Simulation summary

As (Cmce), at 1 GPa
functional: PBE+D3(BJ)
remark: without LO-TO splitting
highest zone-center phonon: 251 cm-1
measured: As (orthorhombic, black phosphorus type, Cmce) at ambient pressure: highest zone-centre phonon 258 cm⁻¹ (Raman spectroscopy)

2H-tungsten(IV) selenide (P6$_{3}$/mmc), uniaxial ε_[1-100] = +1.6%, ε$_{⊥}$ = 0
functional: GFN1-xTB (tight binding)
remark: without LO-TO splitting
highest zone-center phonon: 308 cm-1
measured: unstrained WSe2 (P63/mmc): highest zone-centre phonon 310 cm⁻¹ (resonant Raman scattering)

Ta$_{3}$SeI$_{7}$ (P6$_{3}$mc), under 8 GPa
functional: PET-MAD-S 1.6+D3(BJ) (machine-learned potential)
remark: without LO-TO splitting
highest zone-center phonon: 305 cm-1

InLuLa$_{2}$O$_{6}$ (R3)
functional: MACE-MPA-0 (machine-learned potential)
remark: without LO-TO splitting
highest zone-center phonon: 541 cm-1